Simulation summary

Within RPBE, B2 AlRu [No. 221] is found to have a D(E) averaged from about 0.4 eV below to about 0.4 eV above E_F of 0.778 states/eV per atom.
Measurements on FeI2 (P-3m1) find an ordered moment of 3.7 μB (for Fe). FeI2 [P-3m1] was studied in rev-vdW-DF2, where its D(E) averaged from about 0.4 eV below to about 0.4 eV above E_F equals 1.032 states/eV per atom and its maximum spin magnetic moment on a single atom equals 3.339 μ_B.
Hf4Zr3Al [P-6m2] was studied in PBEsol, where its D(E) averaged from about 0.4 eV below to about 0.4 eV above E_F equals 0.906 states/eV per atom and its E_mix (ref. HfZr and HfAl, both P6̄m2) equals -33.77 meV atom⁻¹.
ordered Ta₀.₂Nb₀.₈N [No. 187] was studied in PBE, where its D(E) averaged from about 0.4 eV below to about 0.4 eV above E_F equals 0.112 states/eV per atom.